First-principles data

[DFT-PBE] B27 iron monoboride: volume = 8.0 Å³/atom [experimental value: volume 8.23 Å³/atom (300 K, diffraction)]
[PET-OMat-S (machine-learned potential)] NaLi3H4 (Pm-3m), neutral sodium vacancy, pure-element reservoirs, 32-atom supercell: formation energy = 1.80 eV
[PET-OMAD-S (machine-learned potential)] Zn2TeSe (P-4m2), chlorine incorporated on the selenium sublattice, 1/8 substitution: substitution energy = 0.34 eV
[SevenNet-0+D3(BJ) (machine-learned potential)] YScTaNbO8 (P2): transverse speed of sound in a polycrystal = 2.775 km/s, elastic Debye temperature = 400.9 K
[MACE-MPA-0 (machine-learned potential)] YSc4GaN6 (C2): volume = 11.8 Å³/atom
[DFT-PBE] Mo3ReTe8 (Pmm2), antimony incorporated on the tellurium sublattice (site 4 of 4), 12.5% Sb doping: density of states within about 0.4 eV of the Fermi level = 0.497 states/eV per atom
[r2SCAN+rVV10] Th2SeS5 (Pm), sheet, 2 layers: cleavage energy = 0.27 J/m2
[HSE06@PBE] CdI2-type hafnium disulfide, free-standing 2D crystal, 1-layer slab: electron affinity = 4.76 eV
[DFT-PBE] Ti8C5 (R-3m), neutral titanium vacancy (3-fold site), supercell size: 26 atoms, chemical potential limit: Ti-rich (remark: doubtful: it includes the strain energy of another functional's geometry): formation energy = 4.62 eV
[HSE06@PBE] (11-20) wurtzite aluminum arsenide surface, 10.0 Å thick film: electron affinity = 3.65 eV [experimental value: AlAs (F-43m): electron affinity 3.5 eV (300 K)]
[DFT-PBE] Al3AsP2 (Cmc21): volume = 21.8 Å³/atom
[DFT-PBE] (010) In3Ga2P3As2 surface (Cm), 6.2 Å thick film: surface energy = 0.58 J/m2